Computed values

Within PBEsol+DMFT at 600 K, paramagnetic, LaCr2Th2N6 in I4/mmm (double counting: following, bands: pbesol, kelvin: 600) is found to have a charge gap of the paramagnetic DMFT solution of 0.0 eV, a DMFT mass enhancement of 1.80, a linear specific-heat coefficient γ (DMFT, per f.u.) of 25.2 mJ/(mol K²), a maximum single-axis long-lived local moment of the paramagnetic phase from DMFT of 0.78 Bohr magnetons and a maximum DMFT instantaneous local moment √⟨m_z²⟩ of 2.03 Bohr magnetons. Within DFT-r2SCAN, V4Mo9N14 in P6_3/m, no. 176 is found to have a G-modulus of 232.8 GPa and a Young's modulus of 562 GPa. VCoB in Pnma, no. 62 was studied in DFT-r2SCAN (remark: the magnetic order is undecided), where its maximum local magnetic moment equals 0.30 Bohr magnetons, its magnetic polarization J equals 0.19 T, its abs((N_↑ − N_↓)/(N_↑ + N_↓)) at E_F equals 1 % and its energy gain of the FM state over the most stable alternative spin configuration equals 2 meV per magnetic atom. LiMnF4 in I4_1md, no. 109 was studied in r2SCAN+U, where its maximum local magnetic moment equals 3.29 Bohr magnetons, its magnetic polarization J equals 0.70 T and its energy gain of the FM state over the most stable alternative spin configuration equals 2 meV per magnetic atom. Be2SiO4 (beryllium orthosilicate) in Pc, no. 7 was studied in DFT-r2SCAN, where its calculated E_g^dir equals 6.81 eV. As measured, Be2SiO4 (R-3) has a band gap of 8.5 eV (single crystal, 300 K, estimate from VUV reflection and luminescence excitation spectra). Within DFT-r2SCAN, Mo2NiPt3 in Pmma, no. 51 is found to have a theoretical density of 16.04 g/cc, an E_coh per atom of 5.80 eV per atom and a DOS(E_F) of 0.643 per eV per atom. Within PBEsol+DMFT at 600 K with a fixed double counting, paramagnetic, Nb2Mn4Si5 in Ibam, no. 72 (double counting: fixed, kelvin: 600) is found to have a charge gap of the paramagnetic DMFT solution of 0.0 eV, a DMFT mass enhancement of 1.80, a linear specific-heat coefficient γ (DMFT, per f.u.) of 54.5 mJ/(mol K²), a maximum single-axis long-lived local moment of the paramagnetic phase from DMFT of 1.00 Bohr magnetons and a maximum DMFT instantaneous local moment √⟨m_z²⟩ of 2.14 Bohr magnetons. Within DFT-r2SCAN, NaAgF2 in R-3m, no. 166 is found to have a volume per atom of 15.0 Å³ per atom. Within DFT-r2SCAN, PdTe (palladium monotelluride) in P4_2/mmc, no. 131 is found to have a compression modulus of 72 GPa. Cu6Co2Al5Se12 in P-4m2, no. 115 was studied in DFT-PBEsol, where its compression modulus equals 77 GPa. Ni3AlH in Pm-3m, no. 221 (double counting: fixed, bands: r2scan, kelvin: 600) was studied in r2SCAN+DMFT at 600 K with a fixed double counting, where its proportion of states on the magnetic ions at the poorer edge of the DMFT band gap, defined as 0 if the gap is absent or set by a broad band equals 0.00 %. Cs6CdTl6Sn6 in R-3, no. 148 was studied in DFT-r2SCAN, where its volume per atom equals 41.8 Å³ per atom.